First-principles data

DFT-r2SCAN gives Y2Zn (space group #62) a net moment of 0.00 μB per atom.
r2SCAN+U predicts that NiMn4O5 (space group I4/m) has a net moment of 0.00 μB per atom.
DFT-r2SCAN gives ScMg2 (space group P4/nmm) a bulk modulus of 45 GPa.
DFT (LDA) predicts that CsSeS (space group #2) has a shear modulus of 7 GPa and a Young's modulus of 20 GPa.
DFT-HSE06 predicts that BaLaAlO4 (space group Pnma) has a net moment of 0.00 μB per atom.
DFT-r2SCAN gives Y2HfS5 (space group #62) a binding energy of a hydrogen-like donor of 36.9 meV, an orbital radius of a hydrogen-like donor of 10.9 Å and a static permittivity that screens a point charge of 17.8.
r2SCAN+rVV10 gives W2SeS3 (space group #160) a density of 8.00 g/cm³, an energy above competing phases of 2 meV/atom and a cohesive energy of 5.61 eV/atom.
DFT-r2SCAN gives K4Ga2O3(O2)2 (space group #2) an energy of formation of -1.52 eV per atom.
DFT-r2SCAN predicts that Chevrel-phase NdMo6S8 (remark: 4f moments left out) has a net moment of 0.00 μB per atom.
When CaZrO3 (Pnma) is measured, the formation enthalpy is -1767 kJ/mol (298 K, Kubaschewski's thermochemical tables). DFT-r2SCAN predicts that orthorhombic calcium zirconium trioxide (space group #62) has an energy of formation of -3.60 eV per atom.
DFT-r2SCAN gives a (001)-oriented PaNTe surface (space group #129) an ionization potential of 5.51 eV.
r2SCAN+rVV10 predicts that Ba5BeB2N6 (space group #139) has an energy of formation of -1.13 eV per atom.